We ran r2SCAN on a two-dimensional (2D) nanosheet of VPt3S4Se4 (Pm) (N = 2 layers) and found that its maximum spin magnetic moment on a single atom is 1.244 μ_B.

When carbon incorporated on the oxygen sublattice (6-fold site) in BaZrO3 (I4/mcm) (1 in every 24 substituted) is calculated with r2SCAN (remark: doubtful), the maximum spin magnetic moment on a single atom is 1.168 μ_B.

We ran LDA+U on a two-dimensional (2D) nanosheet of CoS2O6F2 (P-3) (layer number N = 1) and found that its maximum spin magnetic moment on a single atom is 2.655 μ_B.

When a (11-20) slab of LiNbO3-type LiUO3 (10.8 Å thick layer) is calculated with PBEsol, the maximum spin magnetic moment on a single atom is 0.863 μ_B.

When a neutral N vacancy (2-fold site) in BaN3Cl (P21/m) (30-atom cell) is calculated with HSE06 (remark: doubtful: the result may have an error that comes from the set-up or the analysis), the maximum spin magnetic moment on a single atom is 0.179 μ_B.

We ran r2SCAN on Ca2NiWO6 (P21/c) and found that its maximum spin magnetic moment on a single atom is 1.685 μ_B. Measurements on Ca2NiWO6 (P21/c) find an ordered moment of 1.94 μB (for Ni, at 10 K, by neutron diffraction, on a powder).

When niobium incorporated on the hafnium sublattice in HfZr2SnSe8 (P-3m1) (1 in every 4 substituted) is calculated with r2SCAN+D3(BJ), the maximum spin magnetic moment on a single atom is 0.700 μ_B.

When antimony incorporated on the tellurium sublattice in CsRbTe (P4/nmm) (1 in every 8 substituted) is calculated with r2SCAN (remark: doubtful), the maximum spin magnetic moment on a single atom is 0.686 μ_B.